Computed values

monoclinic SrMgNiPdSi2 (P2/m); r2SCAN; N(E) within ~0.4 eV of EF: 0.413 states/eV per atom
triclinic C18H22Al2O4Se2 (P-1), pressure: 2 GPa; r2SCAN+D3(BJ); V/N: 9.4 Å³ per atom [observed: C18H22Al2O4Se2 (P-1) at ambient pressure: volume = 11.39 Å³/atom (163 K, diffraction)]
tetragonal Fr2NaLiSe2 (P-4m2), +1.5% [100] uniaxial strain; r2SCAN; 50th-percentile optical transition energy: 5.951 eV; E_strain: 0.575 meV/atom; uniaxial stress σ (positive in tension): 0.416 GPa
trigonal KIrS2 (P-3m1); GAM; stiffness matrix element C33: 105.7 GPa; stiffness matrix element C44: 28.31 GPa; νH: 0.254; polycrystalline longitudinal sound velocity: 4.510 km/s; transverse acoustic velocity vT in polycrystalline form: 2.588 km/s; Debye temperature derived from elastic moduli: 311.8 K
YAgCuGa (F-43m); PBEsol (remark: without LO-TO splitting); highest phonon wavenumber at q = 0 (without LO–TO splitting): 190 cm^-1
NbCoCu4 (F-43m), on the lattice of NbIrCu4; HSE06; computed Eg: 0.00 eV
orthorhombic Ti2Br5Cl (Amm2); HSE06+D3; lattice parameter a: 5.921 Å; lattice parameter b: 11.85 Å; cell parameter along the c axis: 6.670 Å; mass density: 3.765 g/cm3; average nearest-neighbour interatomic distance: 2.485 Å
HfPd8 (I4/mmm); r2SCAN; lattice parameter a: 8.361 Å; cell parameter along the c axis: 3.947 Å; mass density: 12.40 g/cm3; average nearest-neighbour interatomic distance: 2.775 Å; shortest Pd–neighbor distance in the first coordination shell: 2.774 Å; longest Pd–X distance (X = first-shell neighbor): 2.812 Å